Simulation summary

crystal & space group & case & method & remark & result & expt. \\
\hline
Ba4SnSiSe8 & Pm & on the lattice of Ba4SnSiS8 & GGA-PBEsol & doubtful & low-frequency dielectric constant 14.5 & - \\
cubic IrCu$_7$ intermetallic & Fm$\bar{3}$m & - & GGA-PBEsol & - & average volume per atom 11.8 Å3/atom & - \\
hexagonal lanthanum palladium tin arsenide (La$_2$Pd$_2$SnAs) & P$\bar{6}$m2 & - & PET-OMAD-S (machine-learned potential) & without LO-TO splitting & ω$_{max}$(Γ) 208 cm^-1 & - \\
cubic TiOs$_2$Pb intermetallic & Fm$\bar{3}$m & - & rSCAN & - & formation enthalpy 0.11 eV per atom & - \\
triclinic Au$_2$BaSeSiTe$_3$ & P1 & -0.8% uniaxial strain along [100] & r²SCAN & without LO-TO splitting & ω$_{max}$(Γ) 385 cm^-1 & - \\
rhombohedral titanium tungsten nitride (TiW$_2$N$_3$) & R32 & - & r²SCAN & - & electron-phonon resistivity at 300 K 25.9 micro-ohm cm & - \\
Mg5S4Te & I-4m2 & +2.25% biaxial strain in the (001) plane & HSE & - & relative change in the (001) interplanar spacing -3.518 % & - \\
trigonal PtSe$_2$Te$_2$Zr & P3m1 & - & HSE & - & computed E$_g$ 0.00 eV & - \\
Y2PtSi & Amm2 & - & PET-OMAD-S (machine-learned potential) & without LO-TO splitting & ω$_{max}$(Γ) 297 cm^-1 & - \\
CaBeSe2 & I-42d & - & HSE & - & computed E$_g$ 3.27 eV & - \\
orthorhombic copper indium oxide & Pna2$_1$ & - & r²SCAN & - & average volume per atom 14.2 Å3/atom & CuInO2 (R-3m): volume 13.60 Å³/atom (diffraction) \\
monoclinic B$_3$O$_6$P & C2 & - & mTASK & doubtful & m$_h$* (harmonic average over directions) 3.011 m_0 & - \\